We ran PBEsol on TiGe2O6 (P-31m) (on the lattice of ZrGe2O6) and found that its theoretical bandgap is 1.91 eV.

As measured, WB2 (P63/mmc) has a band gap of 0 eV (metallic, no gap). When AlB2-type WB2 (P6/mmm) is calculated with rev-vdW-DF2+SOC, the theoretical bandgap is 0.00 eV.

We ran PBEsol on VMo$_3$N$_4$ (P-6m2) (+3.6% shear deformation between [0001] and [1-100]) and found that its theoretical bandgap is 0.00 eV.

We ran PBEsol on CsRbHCl (R3m) (+1.6% biaxial strain parallel to (0001), zero out-of-plane strain) and found that its theoretical bandgap is 3.11 eV.

We ran TM on Mg$_2$ZnN$_2$ (I4/mmm) (+2% strain along the [100] axis, no transverse cell relaxation) and found that its theoretical bandgap is 0.21 eV.

When ordered MgSiP$_{0.5}$Sb$_{1.5}$ (C2) is calculated with PBEsol0+SOC, the theoretical bandgap is 1.82 eV.

When Lu$_3$TlC (Pm-3m) (in the La$_3$TlC lattice) is calculated with WC, the theoretical bandgap is 0.00 eV.

When NaMgAs (F-43m) (in the NaMgSb lattice) is calculated with HSE06, the theoretical bandgap is 0.78 eV.

When unstrained TiSi (Pnma) is measured, the band gap is 0 eV (metallic, no gap). When FeB-type TiSi (Pnma) (+0.8% biaxial strain in the (100) plane) is calculated with SCAN, the theoretical bandgap is 0.00 eV.

Experiment gives IrSn2 (Fm-3m) a band gap of 0 eV (a metal, no gap). We ran HISS+SOC on IrSn2 (Fm-3m) and found that its theoretical bandgap is 0.00 eV.

We ran PBEsol+DMFT on W2CrSi2C5 (P3m1) (on the lattice of W2HfSi2C5) and found that its theoretical bandgap is 0.00 eV.

When Ir$_7$Ga (Fm-3m) is calculated with HSE12, the theoretical bandgap is 0.00 eV.

When PdPtAgGa (I4/mmm) (biaxial ε$_∥$ = +2%, (001) plane) is calculated with r²SCAN+D3(BJ)+SOC, the theoretical bandgap is 0.00 eV.

When IrAgCuGa (F-43m) (on the lattice of IrPdCuGa) is calculated with HSE06, the theoretical bandgap is 0.00 eV.

When Cs$_2$KMoBrF$_5$ (I4mm) (biaxial ε$_∥$ = -3%, (001) plane) is calculated with GAM, the theoretical bandgap is 1.85 eV.

When RbLiCdF$_6$ (P312) is calculated with MS2, the theoretical bandgap is 0.00 eV.

We ran HSEsol on B2 ZrCo (remark: not the ground state) and found that its theoretical bandgap is 0.00 eV.

We ran HSE06 on ordered AlAs$_{0.4}$Sb$_{0.6}$ (I-4m2) and found that its theoretical bandgap is 1.69 eV.

In the lab, AgCNS (C2/c) shows a band gap of 3.4 eV (powder, nanostructure, diffuse reflectance). When monoclinic AgCNS (pressure: 8 GPa) is calculated with MN15, the theoretical bandgap is 4.56 eV.

When HfZr$_2$Ru$_3$ (P4/mmm) (uniaxially strained by -4.5% along [001]) is calculated with r²SCAN+rVV10, the theoretical bandgap is 0.00 eV.

We ran HSE06 on Li$_2$Zn$_3$ (P-3m1) and found that its theoretical bandgap is 0.00 eV.

When GaPSe4 (P-42c) (at 0.5 GPa) is calculated with GLLB-SC, the theoretical bandgap is 2.72 eV.

When Mg$_3$Cu$_3$In (R-3m) (in the Mg$_3$Rh$_3$In lattice) is calculated with PBEsol, the theoretical bandgap is 0.00 eV.

We ran r2SCAN on ordered In$_{0.2}$Al$_{0.6}$Ga$_{0.2}$P$_{0.2}$As$_{0.8}$ (Cm) and found that its theoretical bandgap is 1.69 eV.

We ran HSE06 on SrRuTeO$_6$ (P312) (uniaxially strained by -2.4% along [0001]) and found that its theoretical bandgap is 1.90 eV.

Experiment gives unstrained GeS2 (amorphous) an optical gap of 3.07 eV (298 K, Tauc gap). When GeS$_2$ (P6$_3$mc) (in the TiS$_2$ lattice) is calculated with HSE06+D3(BJ), the theoretical bandgap is 1.21 eV.

We ran r²SCAN+D3(BJ) on AgAuN$_4$Te$_2$ (P-1) (uniaxially strained by +1.5% along [010]) (remark: doubtful: the cell isn't fully relaxed) and found that its theoretical bandgap is 0.51 eV.

When LiCNS (R3m) is calculated with r2SCAN, the theoretical bandgap is 4.77 eV.

We ran TASK on ordered Hg$_{0.2}$Zn$_{0.8}$S$_{0.2}$Se$_{0.8}$ (R3m) (biaxial ε$_∥$ = +1%, (10-10) plane) and found that its theoretical bandgap is 1.32 eV.

We ran MVS on MgZn$_3$Hg$_2$S$_5$Se (Cm) and found that its theoretical bandgap is 1.86 eV.

When Ca$_4$SnAs$_7$ (Cm) is calculated with PBEsol, the theoretical bandgap is 0.00 eV.

When W$_2$GaC (P6$_3$/mmc) (pressure: 3 GPa) is calculated with HSE06, the theoretical bandgap is 0.00 eV.